DFT results

| compound | space group | system | theory | remark | formation energy [eV/atom] | experimental value |
|---|---|---|---|---|---|---|
| GeMgSeTe | P-6m2 | - | rev-vdW-DF2 | - | -0.41 | - |
| Nb<sub>5</sub>S<sub>4</sub> | I4/m | - | r2SCAN+rVV10 | doubtful: it includes the strain energy of another functional's geometry | -1.04 | - |
| CeCuSiH | P-3m1 | - | PBE | - | -0.55 | - |
| RbCa<sub>2</sub>Nb<sub>3</sub>O<sub>10</sub> | P4/mmm | - | MACE-MPA-0 (machine-learned potential) | - | -2.85 | - |
| zinc-blende SiSn | - | - | PET-OMat-S (machine-learned potential) | - | 0.15 | - |
| TiNbSi2 | Pmm2 | - | PBE | - | -0.45 | - |
| Re<sub>2</sub>Se<sub>3</sub>Te | P3m1 | - | PBE+rVV10L | - | 0.00 | - |
| Au<sub>2</sub>SbBi | P4/mmm | - | SevenNet-l3i5 (machine-learned potential) | - | 0.03 | - |
| Sr<sub>2</sub>SnTiO<sub>6</sub> | P4/mmm | - | PBE | - | -2.66 | - |
| Sb<sub>3</sub>Al<sub>3</sub>P<sub>5</sub>As | Pmm2 | - | MACE-MPA-0 (machine-learned potential) | - | -0.08 | - |
| W3GeSi5 | Cm | - | r²SCAN | - | -0.22 | - |
| YAlN2 | P-3m1 | - | PBEsol | - | -1.38 | - |
| In<sub>2</sub>GaP<sub>3</sub> | Imm2 | - | PBE | - | -0.28 | - |
| Y<sub>2</sub>PN | P4/mmm | - | PBE | - | -1.37 | - |
| Ir<sub>6</sub>PtNi | P-6m2 | - | MACE-MPA-0 (machine-learned potential) | - | 0.11 | - |
| MgCd<sub>2</sub>Te<sub>3</sub> | P3m1 | - | PET-OMAD-S (machine-learned potential) | - | -0.53 | - |
| CuZr | Cmcm | - | PET-OMat-S (machine-learned potential) | - | -0.14 | - |
| BaPbHf<sub>2</sub>O<sub>6</sub> | Pm | - | PBE | doubtful: it includes the strain energy of another functional's geometry | -3.10 | - |
| Mg<sub>2</sub>SnHfO<sub>6</sub> | R3 | - | PBEsol | - | -2.66 | - |
| ZrNbB4 | P6/mmm | - | r²SCAN | - | -0.92 | - |
| NbNF | Pmn2<sub>1</sub> | - | TPSS | doubtful: it includes the strain energy of another functional's geometry | -1.60 | - |
| Y<sub>4</sub>N<sub>3</sub>F<sub>3</sub> | C2 | - | PBE | doubtful: it includes the strain energy of another functional's geometry | -2.45 | - |
| Y<sub>3</sub>FeB<sub>7</sub> | Cmcm | - | PBE | - | -0.60 | - |
| BaPbTiSnO<sub>6</sub> | Ama2 | - | revPBE | doubtful: it includes the strain energy of another functional's geometry | -2.05 | - |
| LiAgSn | P63/mmc | - | PBE | - | -0.24 | - |
| LiMnSnO<sub>4</sub> | Pmc2<sub>1</sub> | FM ordering | PW91 | doubtful: it includes the strain energy of another functional's geometry | -1.72 | - |
| HfTiO4 | I-4m2 | - | PBEsol | - | -3.28 | HfTiO4 (orthorhombic alpha-PbO2 type, disordered, Pbcn): formation enthalpy -2034 kJ/mol (powder, 298 K, oxide-melt solution calorimetry with tabulated oxide enthalpies) |
| SnHgS<sub>2</sub> | R3m | - | rev-vdW-DF2 | - | -0.27 | - |
| Zn<sub>5</sub>S<sub>3</sub>Se<sub>2</sub> | I-4m2 | - | LDA | doubtful: it includes the strain energy of another functional's geometry | -0.82 | - |
| NaBaZrBiO<sub>6</sub> | P4<sub>2</sub>/mmc | - | PBE | - | -2.20 | - |
| Al<sub>4</sub>HfC<sub>4</sub> | P-3m1 | - | PBE | - | -0.32 | - |
| La3Pt3Sb4 | I-43d | - | r²SCAN | - | -1.20 | - |